{"compound": "Zr2TaFe", "space_group": "P4mm", "method": "DFT (r2SCAN)", "log moment slope with log volume": 2.76, "hydrostatic bulk modulus [GPa]": 113}
{"compound": "cubic tin telluride", "expt.": "C11 = 109.3 GPa (298 K), C12 = 2.1 GPa (298 K), C44 = 9.69 GPa (298 K)", "method": "r²SCAN+rVV10", "elastic constant (C11) [GPa]": 137, "elastic constant (C12) [GPa]": 1.8, "elastic constant (C44) [GPa]": 18.1}
{"compound": "orthorhombic AgPd4Rh", "space_group": "Fddd, #70", "method": "DFT (r2SCAN)", "energy of formation [eV per atom]": 0.05}
{"compound": "Sr3Pt4Ga2", "space_group": "C2/m", "method": "DFT (r2SCAN)", "unscreened plasma energy of free electrons [eV]": 3.44, "least unscreened plasma energy over polarisations [eV]": 2.46, "lowest plasmon [eV]": 11.87, "plasmonic quality −ε1/ε2 at 633 nm": 0.02, "sunlight absorbed by an opaque piece [%]": 45, "daylight through a 10 nm film [%]": 33}
{"compound": "orthorhombic AlIn2Pt2PdTi3", "space_group": "Amm2, #38", "method": "DFT (r2SCAN)", "log moment slope with log volume": 0.29, "hydrostatic bulk modulus [GPa]": 147}
{"compound": "orthorhombic Ga3FeHf4", "space_group": "Pmm2, #25", "method": "DFT (r2SCAN)", "field gradient Vzz (Fe) [×10²¹ V/m²]": 2.77, "field gradient's asymmetry (Fe)": 0.66}
{"compound": "monoclinic MoZrO5", "space_group": "C2/c, #15", "method": "DFT (r2SCAN)", "elastic constant (C44) [GPa]": 17.7, "elastic constant (C55) [GPa]": 72.3, "elastic constant (C66) [GPa]": 24.6, "elastic constant (C15) [GPa]": 28.8, "elastic constant (C25) [GPa]": 0.3, "elastic constant (C35) [GPa]": -44.0}
{"compound": "monoclinic C6H5FN2O2", "space_group": "P21/c, #14", "expt.": "volume = 9.74 Å³/atom (120 K, diffraction)", "method": "r²SCAN+rVV10", "volume [Å³ per atom]": 9.2}
{"compound": "tetragonal Pt4PdFeP", "space_group": "P4/mmm, #123", "method": "DFT (r2SCAN)", "remark": "metallic, and in good metals electrons carry most of the heat", "bulk over shear modulus": 2.95, "longitudinal sound speed [km/s]": 4.64, "transverse sound speed [km/s]": 2.24, "mean sound speed [km/s]": 2.52, "Debye temperature [K]": 305, "minimum lattice thermal conductivity [W/(m K)]": 0.84}
{"compound": "monoclinic CrAgSrSe3", "space_group": "P21/m, #11", "method": "DFT (r2SCAN)", "calculated least direct gap [eV]": 0.56}
{"compound": "vergasovaite (Cu3MoO9S)", "method": "r²SCAN shifted to the HSE06 gap", "refractive index at 589 nm (along a)": 1.98, "refractive index at 589 nm (along b)": 2.03, "refractive index at 589 nm (along c)": 2.04}
{"compound": "monoclinic TmSmK2Te4", "space_group": "P2/m, #10", "method": "r²SCAN+rVV10", "electron density of states mass [m_e]": 0.99, "effective density of conduction states at 300 K [per cm³]": 2.5e+19, "distance to the next conduction band [eV]": 0.03, "hole mass [m_e]": 0.51, "hole density of states mass [m_e]": 1.0, "effective density of valence states at 300 K [per cm³]": 2.5e+19}